DFT results

Crystal & Symmetry & System & Method & Remark & Result & experiment \\
\hline
Ti3CN2 & Immm & -1.2% biaxial strain in the (010) plane & DFT (r2SCAN) & - & mean density of states in a window of roughly ±0.2 eV centred on EF 0.343 states/eV per atom; strain-induced change in total energy 6.461 meV atom⁻¹; half-trace of the in-plane stress tensor (compression negative) -8.580 GPa & - \\
monoclinic In3SbSeTe5 & Cm & - & PET-OMAD-S (machine-learned potential) & - & lowest Γ-point phonon frequency excluding acoustic modes (imaginary reported as negative) 28.90 cm^-1 & - \\
orthorhombic KLaRu2O6 & Amm2 & - & DFT (PBEsol) & - & lowest Γ-point phonon frequency excluding acoustic modes (imaginary reported as negative) 109.4 cm^-1 & - \\
monoclinic ordered In0.5Ga1.5O3 & Cm & +2.4% biaxial strain in the (100) plane & DFT (PBE) & - & cell parameter a 12.12 angstrom; unit cell dimension b 3.240 angstrom; c 6.295 angstrom; D_calc 5.861 g/cm^3; nearest-neighbor distance averaged over all atoms 1.936 angstrom; d_min(O–first shell) 1.854 angstrom & - \\
monoclinic PbSn & P2/c & - & DFT (PBE) & - & volume per atom 30.8 Å3/atom & - \\
orthorhombic ZnIn2S4 (zinc indium sulfide) & Ama2 & - & DFT (PBEsol) & - & volume per atom 23.4 Å3/atom & ZnIn2S4 (R3m): volume 22.90 Å³/atom (diffraction) \\
CaCdZn2O4 & Amm2 & +3% biaxial strain in the (010) plane & DFT (r2SCAN) & - & me* 0.23 m0 & - \\
hexagonal HfTaAl3C4 & P-6m2 & +0.8% uniaxial strain along [1-100] & DFT (PBEsol) & - & cell parameter a 3.310 angstrom; c 21.64 angstrom; D_calc 7.943 g/cm^3; nearest-neighbor distance averaged over all atoms 2.069 angstrom; d_min(Ta–first shell) 2.225 angstrom; d_max from Ta to its first coordination shell 2.423 angstrom & - \\
TiWAl4 & F222 & - & EAM (force field) & - & volume per atom 17.1 Å3/atom & - \\
ZrPI & - & sheet & DFT-LDA & doubtful & EA 4.95 eV & - \\
TiSiO4 & C2 & +2% biaxial strain in the (010) plane & optB88-vdW & doubtful & hole eff. mass (directional harmonic avg.) 2.027 m0 & - \\
cubic SrCo3O4 & Pm-3m & - & DFT (PBEsol) & - & magnetization M 1.12 Bohr magnetons per atom & - \\
trigonal Na2PdC2 & P-3m1 & +1% biaxial strain in the (0001) plane & DFT (PBEsol) & - & lowest Γ-point phonon frequency excluding acoustic modes (imaginary reported as negative) 84.79 cm^-1 & - \\
tetragonal perovskite strontium zirconate & - & - & vdW-DF & - & volume per atom 14.7 Å3/atom & SrZrO3 (Pnma): volume 13.79 Å³/atom (diffraction) \\
MnFePtNi5 & Immm & +1% uniaxial strain along [001] & DFT (PBEsol) & - & mean density of states in a window of roughly ±0.2 eV centred on EF 0.794 states/eV per atom; near-EF spin polarization -32.28 %; maximum local spin moment 3.242 μ_B; strain-induced change in total energy 0.613 meV atom⁻¹; σ (uniaxial, tension positive) 1.892 GPa & - \\
BaSnO2S & P4/mmm & - & DFT (PBE) & - & cell parameter a 4.276 angstrom; c 5.056 angstrom; D_calc 5.750 g/cm^3; nearest-neighbor distance averaged over all atoms 2.393 angstrom & - \\